Simulation summary

When Mn4VFeGe2N2 (I422, tetragonal) is calculated with PBEsol (remark: doubtful), the net magnetic moment is 0.34 μB/atom.
We ran vdW-DF-C09 on Mg2TiAu3 (P4/mmm, tetragonal) and found that its net magnetic moment is 0.14 μB/atom.
We ran OFR2 on CrTiHfN3 (P3m1, trigonal) (remark: not the ground state) and found that its net magnetic moment is 0.31 μB/atom.
We ran r²SCAN on ErCuPb (P63mc, hexagonal) and found that its net magnetic moment is 0.96 μB/atom.
We ran PBEsol+SOC on RuIr2Co2 (P-3m1, trigonal) and found that its net magnetic moment is 0.65 μB/atom.
We ran HSE06 on a nanosheet of Mn2Ga2Se5 (P-3m1, trigonal) (2-layer slab) (remark: not the ground state) and found that its net magnetic moment is 1.11 μB/atom.
As measured, CoPt (P4/mmm) has a saturation moment per atom of 1.2 μB (magnetization). We ran HSE06 on CoPt (P4/nmm, tetragonal) (remark: doubtful: the run may have ended in a false, metastable or unconverged electronic or spin state) and found that its net magnetic moment is 1.27 μB/atom.
When a (110)-oriented slab of Ti4RhAg (thickness ~8 Å, Ir replacing the outermost Rh atoms) is calculated with HSE06, the net magnetic moment is 0.36 μB/atom.